First-principles data

formula & space group & case & experimental value & functional & remark & highest optical phonon frequency at Γ [cm⁻¹] \\
\hline
yttrium hafnate pyrochlore & - & at 4 GPa & - & SevenNet-0 (machine-learned potential) & without LO-TO splitting & 798 \\
intermetallic HgNb$_{2}$ & No. 194 & - & - & MACE-MPA-0 (machine-learned potential) & without LO-TO splitting & 174 \\
Sr$_{3}$SiSe & No. 156 & at 2 GPa & - & PET-OMat-S (machine-learned potential) & without LO-TO splitting & 287 \\
TlAlPAs & No. 156 & on the lattice of InAlPAs & - & PET-OMAD-S (machine-learned potential) & without LO-TO splitting & 388 \\
intermetallic YAu & No. 221 & on the lattice of YCu & - & PBE & without LO-TO splitting & 133 \\
rhombohedral barium titanium oxide & - & +2.4% biaxial strain in the (0001) plane & unstrained BaTiO3 (R3m): highest zone-centre phonon = 522 cm⁻¹ (single crystal, Raman scattering) & PBE & without LO-TO splitting & 534 \\
InBiPBr & - & free-standing 2D crystal, +4% biaxial strain in its plane & - & PBEsol & without LO-TO splitting & 241 \\
HgPbSe$_{2}$ (mercury lead selenide) & No. 123 & - & - & vdW-DF2 & without LO-TO splitting & 91 \\
Pt$_{6}$PbSi$_{2}$ (platinum lead silicide) & No. 189 & - & - & PET-OMAD-S (machine-learned potential) & without LO-TO splitting & 365 \\
CdGeTi2O6 & R3 & on the lattice of MgGeTi2O6 & - & SevenNet-l3i5 (machine-learned potential) & without LO-TO splitting & 653 \\
SiGe & Pmna & -3% biaxial strain in the (001) plane, other dimensions held & Si0.5Ge0.5 (diamond-type random alloy, Fd-3m): highest zone-centre phonon = 490 cm⁻¹ (film, 300 K, Raman scattering) & Tersoff (force field) & without LO-TO splitting & 562 \\
ZnSnPBi & No. 25 & - & - & MACE-MPA-0 (machine-learned potential) & without LO-TO splitting & 287 \\
Sr$_{3}$GeS & No. 156 & - & - & MACE-MPA-0 (machine-learned potential) & without LO-TO splitting & 178 \\
ordered Sr$_{0.5}$Ca$_{0.5}$F$_{2}$ & No. 166 & +3% biaxial strain in the (0001) plane & - & PBE & without LO-TO splitting & 326 \\
Ga$_{2}$AlAs$_{3}$ (gallium aluminum arsenide) & No. 156 & -2.4% biaxial strain in the (10-10) plane, other dimensions held & - & PET-OMAD-S (machine-learned potential) & without LO-TO splitting & 380 \\
rock salt hafnium(III) nitride & - & - & - & LDA & without LO-TO splitting & 524 \\